We ran SevenNet-l3i5 (machine-learned potential) on FeMn$_3$Ni$_2$ in P4/mmm (biaxial ε$_∥$ = -3%, (110) plane) (remark: doubtful: it relaxed to a cell whose proportions differ from the given one's by over 8%) and found that its atomic volume is 11.1 Å3/atom.
When CuRh in Pm-3m is calculated with PBEsol, the incompressibility is 219 GPa.
When La$_2$NiZn in Amm2 (at 3 gigapascals) is calculated with OFR2, the average DOS within approximately ±0.2 eV of the Fermi level is 1.015 states/eV per atom and the mean Fermi velocity ⟨v$_F$⟩ is 2.457 10⁵ m/s.
When Bi$_3$Fe$_2$Pt$_2$SbZr$_4$ in C2 is calculated with HSE06, the atomic volume is 20.7 Å3/atom.
We ran PET-OMat-S (machine-learned potential) on Pb$_{4}$AsSbBr$_{2}$ in No. 10 and found that its formation energy is -0.42 eV/atom.
We ran PBEsol on B$_6$P in R-3m (at 5 gigapascals) and found that its atomic volume is 8.5 Å3/atom.
When SbSe in P-3m1 is calculated with HSE06+D3(BJ), the min. optical phonon freq. at Γ (imag. as negative) is 21.98 1/cm.
We ran optB86b-vdW+U on IrScSi$_3$ in I4mm and found that its average DOS within approximately ±0.2 eV of the Fermi level is 0.319 states/eV per atom.
We ran PBEsol on HgMgO$_2$ in R-3m and found that its incompressibility is 103 GPa.
When Al4PAsSb2 in P-4m2 is calculated with rSCAN, the calculated smallest valence-to-conduction band gap at the same k-point is 1.012 eV.
When CaPt$_2$Ti$_2$ in I4/mmm is calculated with MS-B86bl, the atomic volume is 20.2 Å3/atom.
When Co$_3$NbS$_4$ in P-43m is calculated with PBEsol (remark: not the ground state; doubtful: the run may have ended in a false, metastable or unconverged electronic or spin state), the average DOS within approximately ±0.2 eV of the Fermi level is 0.929 states/eV per atom, the degree of spin polarisation around E$_F$ is -41.73 % and the maximum site-projected spin moment is 1.666 μ_B.
When As$_2$BaBi in C2/m is calculated with PET-OMAD-S (machine-learned potential), the G$_{Hill}$ is 13.86 GPa, the Hill Young's modulus E$_H$ is 35.92 GPa, the Poisson's ratio (Voigt–Reuss–Hill average) is 0.295, the isotropic aggregate V$_P$ is 2.659 km/s, the transverse elastic wave velocity in the polycrystal is 1.433 km/s and the Debye characteristic temperature from elastic data is 152.4 K.
We ran N12-SX on cubic Na$_3$Sb and found that its calculated smallest valence-to-conduction band gap at the same k-point is 0.912 eV. When Na3Sb (hexagonal, Na3As type, P63/mmc) is measured, the band gap is 1.1 eV (n-type).
When Au$_2$In$_2$Y in I4/mmm is calculated with PBEsol, the (ρλ)_c is 19.28 10⁻¹⁶ Ω m².
We ran PET-OMat-S (machine-learned potential) on CaCl$_2$Hg in R-3m ([0001]–[11-20] shear strain: +2.25%) (remark: doubtful: it relaxed to a cell whose proportions differ from the given one's by over 8%) and found that its E$_{strain}$ is 0.007 meV atom⁻¹ and its shear stress is 0.001 GPa.
We ran PBEsol on O$_5$Ta$_2$ in Pmmn (at 20 gigapascals) (remark: without LO-TO splitting) and found that its top zone-centre optical mode is 1128 1/cm.
When C$_3$GeSi$_2$ in P3m1 (in the TiSi$_2$C$_3$ lattice) is calculated with r²SCAN, the static dielectric constant is 10.3.
We ran r²SCAN on AlC$_2$F$_4$Lu$_3$ in Cm (in the Lu$_3$ScC$_2$F$_4$ lattice) (remark: without LO-TO splitting) and found that its top zone-centre optical mode is 696 1/cm.
When B$_2$GaN$_4$Sc in Cmmm is calculated with PBEsol, the min. optical phonon freq. at Γ (imag. as negative) is -738.7 1/cm.
When Fe3InAl2 in P4/mmm is calculated with r²SCAN (remark: doubtful), the formation energy is -0.02 eV/atom.
When AuTa in Cmme is calculated with HSE06, the formation energy is -0.10 eV/atom.
We ran PBEsol+DMFT on MnPt$_8$ in I4/mmm and found that its largest lasting magnetic moment of any d shell in the paramagnetic regime is 3.956 μ_B and its largest equal-time local magnetic moment of any d shell is 4.060 μ_B.
We ran HSE06 on MgPb$_3$S$_6$Sn$_2$ in P3m1 and found that its formation energy is -0.63 eV/atom.
When wurtzite ZnO in P63mc (-1.5% biaxial strain in the (10-10) plane) is calculated with HSE06, the calculated band gap is 2.52 eV. Measurements on unstrained ZnO (P63mc) find a band gap of 3.4 eV (0 K).
When S in C222$_1$ (biaxial ε$_∥$ = -1.5%, (001) plane) is calculated with HSE06+D3, the lattice parameter a is 5.341 Å, the length of lattice vector b is 8.382 Å, the cell parameter along the c axis is 4.877 Å, the volumetric mass density is 1.950 g cm⁻³, the mean NN distance is 2.003 Å and the minimum first-shell coordination distance d$_{min}$ of S is 2.003 Å. Measurements on unstrained S (α, orthorhombic, Fddd) find a density of 2.09 g/cm³ (298 K).
We ran GFN1-xTB (tight binding) on Pb$_2$SeTe in P4/nmm and found that its min. optical phonon freq. at Γ (imag. as negative) is -83.66 1/cm.
We ran MACE-MPA-0+D3(BJ) (machine-learned potential) on F$_3$Na$_3$O$_3$Te in R3 (at 12 gigapascals) and found that its min. optical phonon freq. at Γ (imag. as negative) is 152.7 1/cm.
We ran PBEsol on Ni2In-type CaH2 in P63/mmc (started as Cmcm) and found that its atomic volume is 10.7 Å3/atom. Experiment gives CaH2 (Pnma) a volume of 12.23 Å³/atom (293 K, diffraction).
When L12 FePt$_3$ (uniaxial [110] strain of +1.5%) is calculated with mBEEF (remark: not the ground state), the calculated band gap is 0.00 eV.
When Ca4AsS2Cl in I4/mmm is calculated with PBEsol, the incompressibility is 51 GPa.
We ran PBEsol on S$_3$Se$_2$TeZn$_6$ in P1 and found that its calculated smallest valence-to-conduction band gap at the same k-point is 1.344 eV.